DFT results

crystal	symmetry	case	theory	remark	result	measured
zinc blende indium bismuthide	-	-	G0W0 from HSE06 with spin-orbit coupling	-	signed inversion gap at the G0W0 level (negative when bands are inverted) -2.19 eV; classification margin from one-shot GW 2.19 eV	-
CuGeAsTe	R3m, no. 160	-	r²SCAN+rVV10	-	cutoff MFP giving half of the total lattice thermal conductivity at 300 K by the BTE with the r2SCAN meta-GGA 65.0 nm; four-phonon scattering rate of heat-carrying phonons normalized to their total rate at 300 K (Boltzmann equation, r2SCAN functional) 12.0 %	-
gadolinium indate	P63cm, no. 185	-	r2SCAN meta-GGA	without LO-TO splitting	top zone-centre optical mode 634 cm⁻¹	highest zone-centre phonon = 607 cm⁻¹ (powder, Raman scattering)
Ni2Bi3 (0001) surface	R-3c, no. 167	ISPIN = 1	r²SCAN+rVV10	-	work function Φ 4.23 eV	-